Q: What does PBE give for a neutral aluminum-on-copper antisite defect (Al_Cu) in Cu2Al3 (P-3m1, no. 164) (supercell size: 30 atoms, chemical potential limit: Al-rich)?
A: The E_form is 1.25 eV.

Task: estimate the LDA result for YB4 (P4/mbm, no. 127).
Answer: lattice constant a 7.016 Å, cell length c 3.962 Å, density 4.501 g/cm3, average nearest-neighbour interatomic distance 1.878 Å and shortest interatomic distance 1.610 Å
Experimentally, it has a = 7.086, c = 4.012 Å (tetragonal) and a density of 4.36 g/cm³ (tetragonal, theoretical density).

Task: estimate the PBE result for the (100) face of GaAl4P5 (I-4, no. 82) (film 4.4 angstroms in thickness).
Answer: average nearest-neighbour interatomic distance 2.309 Å, slab thickness between the outermost nuclei 3.477 Å and shortest interatomic distance 2.280 Å

Q: What does HSE06 give for a nanosheet of ZrNCl (R-3m, no. 166) (2-layer)?
A: The theoretical band gap is 2.82 eV.
When bulk ZrNCl (R-3m) is measured, the band gap is 3.0 eV.

Task: estimate the PW91 result for the (11-20) face of MoIr (P-6m2, no. 187) (film 9.6 angstroms in thickness).
Answer: average DOS within approximately ±0.2 eV of the Fermi level 0.974 states/eV per atom

Q: What does PBEsol give for Co substituting for Pt in PtHg2 (P4/mmm) (1 in 8)?
A: The substitutional energy is 0.90 eV.

Q: What does LDA give for the (100) surface of orthorhombic TiNiSi (Pnma) (6.2 Å film)?
A: The average DOS within approximately ±0.2 eV of the Fermi level is 0.846 states/eV per atom.

Task: estimate the PBEsol result for a neutral S vacancy in MnS (R-3m) (28-atom cell).
Answer: total spin moment ms of the cell 0.000 μ_B and largest atomic spin magnetic moment 4.053 μ_B

Task: estimate the PBEsol result for the (010) surface of ScTaPt2 (Amm2) (8.7 Å film).
Answer: vacuum work function 4.00 eV

Task: estimate the LDA result for the (010) surface of WMo (Cmmm) (13.4 Å film).
Answer: vacuum work function 4.97 eV

Q: What does r2SCAN give for the (110) face of cubic SnTe (film 4.5 angstroms in thickness)?
A: The electron affinity (EA) is 3.74 eV.
As measured, SnTe (cubic, Fm-3m) has an electron affinity of 4.5 eV (298 K).

Q: What does PBEsol give for neutral interstitial hydrogen (H_i) in L10 PdZn (P4/mmm, no. 123) (32 atoms/cell)?
A: The average DOS within approximately ±0.4 eV of the Fermi level is 0.241 states/eV per atom.

Q: What does PBEsol give for the (10-10) face of LuSc2N3 (P-3m1, no. 164) (film 11.2 angstroms in thickness)?
A: The γ_surf is 3.40 J m⁻².

Q: What does SCAN give for a platinum dopant on a palladium site (Pt_Pd) in PdPb2 (I4/mcm, no. 140) (25% Pt doping)?
A: The average DOS within approximately ±0.4 eV of the Fermi level is 0.458 states/eV per atom.

Q: What does PBEsol give for a molybdenum dopant on a palladium site (Mo_Pd) in CdI2-type PdTe2 (biaxial ε∥ = -1% on (0001), 16.7% Mo)?
A: The average DOS within approximately ±0.4 eV of the Fermi level is 0.545 states/eV per atom.

Task: estimate the PBE result for the (100) face of YTeF (P4/nmm, no. 129) (film 6.1 angstroms in thickness).
Answer: electron affinity (EA) 2.83 eV

Task: estimate the AM05 result for L21 Ni2MnIn.
Answer: magnetic moment 1.06 μB/atom
As measured, Ni2MnIn (Fm-3m) has a saturation moment per atom of 1.028 μB (5 K, SQUID magnetometry).

Q: What does PBEsol give for GaBAl2N2P2 (Pm, no. 6)?
A: The estimated Vickers hardness (empirical correlation) is 11.05 GPa, the isotropic aggregate VP is 8.236 km s⁻¹, the speed of sound (shear waves, polycrystal) is 4.555 km s⁻¹ and the elastic Debye temperature θD is 639.1 K.

Q: What does SCAN give for SnSi4GeC6 (Cm)?
A: The theoretical band gap is 1.26 eV.

Task: estimate the PBE result for BaPbSO6 (F-43m, no. 216).
Answer: lattice constant a 8.290 Å

Task: estimate the EAM (force field) result for NiCu2Al (R-3m, no. 166).
Answer: lowest zone-centre optic mode frequency (negative when imaginary) 67.76 cm^-1

Q: What does PBEsol give for the (101) surface of θ-Al2Cu (I4/mcm) (3.7 Å film)?
A: The γ_surf is 1.35 J m⁻².

Q: What does revPBE give for an indium dopant on a silicon site (In_Si) (site 1 of 3) in SiGe (Imm2, no. 44) (sublattice concentration 1/15) (remark: doubtful: it includes the strain energy of another functional's geometry)?
A: The substitutional energy is 0.98 eV.

Task: estimate the PBE result for the (111) face of fcc Co (film 4.0 angstroms in thickness) (remark: doubtful).
Answer: vacuum work function 5.15 eV
Experimentally, Co (fcc, Fm-3m) has a work function of 5 eV.

Task: estimate the r2SCAN result for TaNb2Ge6 (C222, no. 21).
Answer: mean interatomic distance between niobium and its 10 nearest neighbouring atoms 2.794 Å

Task: estimate the PET-OMat-S (machine-learned potential) result for NbW2ZrSi4 (Pm, no. 6).
Answer: Voigt–Reuss–Hill shear modulus 91.49 GPa, Young's modulus E in the Hill approximation 235.8 GPa, ω_max(Γ) of the simulation cell 444.2 cm^-1, Voigt-Reuss-Hill Poisson ratio ν_VRH 0.288, isotropic aggregate VP 5.870 km s⁻¹ and speed of sound (shear waves, polycrystal) 3.200 km s⁻¹

Task: estimate the PBEsol result for RuNiSi2 (P2_1, no. 4).
Answer: V/N 12.0 Å³/atom

Q: What does PBE give for the (11-20) surface of PbSnSSe (R3m) (6.4 Å film)?
A: The electron affinity (EA) is 3.90 eV.

Task: estimate the LDA result for the (11-20) face of InAl2N3 (P3m1, no. 156) (film 6.5 angstroms in thickness).
Answer: electron affinity (EA) 4.31 eV

Q: What does r2SCAN give for Zn15P2S13 (P1, no. 1) (dopants far apart)?
A: The theoretical widest gap in the density of states around EF is 2.474 eV and the theoretical HOMO-LUMO energy gap ΔEHL is 0.000 eV.

Q: What does PET-OMAD-S (machine-learned potential) give for a neutral Sb vacancy in InAlNSb (R3m) (28-atom cell, from the pure elements)?
A: The E_form is 0.53 eV.

Q: What does PBE give for CoAl2 (P2/m)?
A: The V/N is 13.2 Å³/atom.